First-principles data

β-Al2O5Ti [Cmcm]
functional: r²SCAN
mean atomic volume: 10.2 Å3/atom

Ba2Ge2O8Ti [P4bm]
functional: r²SCAN+rVV10
mean atomic volume: 15.6 Å3/atom
experiment: Ba2Ge2O8Ti (Cmm2): volume = 15.61 Å³/atom (diffraction)

Al2C3Ta3Ti2 [R-3m]
functional: r²SCAN
mean atomic volume: 13.5 Å3/atom

Be2CoNi2Tm [Cmmm]
functional: GGA-PBE
density ρ: 8.33 g cm⁻³
D(EF): 0.53 per eV per atom

CaIr2Ge2 [I4/mmm]
functional: r²SCAN
density ρ: 10.56 g cm⁻³
ΔE vs. competing phases: -99 meV/atom
cohesive energy Ec: 5.55 eV/atom
D(EF): 0.25 per eV per atom

Cs2LiCrI6 [P-3m1]
functional: r²SCAN+rVV10
computed direct band gap: 1.45 eV

LaO4SrTi [C2/m], u: 4.2, double counting: following, kelvin: 600
functional: PBEsol+DMFT at 600 K with U = 4.2 eV
magnetic-ion contribution to the states at the poorer edge of the DMFT gap (0 if there is no gap or a wide band sets it): 0.0 %

BaMo2NdO6 [P4/mmm]
functional: GGA-PBE
bulk modulus B0: 174 GPa